DFT results

- InP: the InP(110) surface with 2 O and 4 H added, and 1 P removed, structure 43e5e0: our DFT code (PBEsol) energy referenced to the starting point -2.25 eV
- ordered ReTe₀.₇₅Se₁.₂₅ (space group P1): r2SCAN+rVV10 net magnetization 0.00 μ_B/atom
- chalcopyrite zinc germanium diarsenide: r2SCAN+D4 E_f -0.23 eV per atom; vs experiment: formation enthalpy -73.2 kJ/mol
- T2-MgAl₂C₂: r2SCAN meta-GGA mean atomic volume 11.4 Å^3/atom; vs experiment: volume 11.49 Å³/atom (298 K, diffraction)
- Ba₂PdAg(001) slab (space group P2₁/m): r2SCAN meta-GGA surface energy per unit area 0.31 J/m2
- Ti₂Ir (space group I4/mmm): DFT (PBE) net magnetization 0.00 μ_B/atom
- KLiY₂O₄(001) slab (space group P2/m): r2SCAN meta-GGA IP from the functional used for the slab 4.97 eV, EA (slab functional) 0.22 eV
- LiRhO₂ (space group Fd3̄m), hydrogen interstitial: r2SCAN, against HSE06's band edges donor level below the CBM 1.08 eV, acceptor ionisation energy (E_A − E_V) 2.33 eV, ionisation energy of the defect's deepest level with respect to the closer band edge 1.08 eV
- SrPtAl₂ (space group Cmcm): DFT (PBEsol) net magnetization 0.00 μ_B/atom
- NaLiTiF₆ (space group P312): HSE06 hybrid DFT calculated energy gap 7.26 eV
- layer of germanium 60 nm thick, doped with 2×10¹⁹ cm⁻³ phosphorus on a substrate with 1×10¹⁶ cm⁻³ gallium and heat-treated at 633 °C for 70 s: VASP (LDA) active dopant concentration at the surface 1.91 10¹⁹ cm⁻³
- Th₂Ru₂Pb (space group P4/mbm): r2SCAN meta-GGA mean atomic volume 22.8 Å^3/atom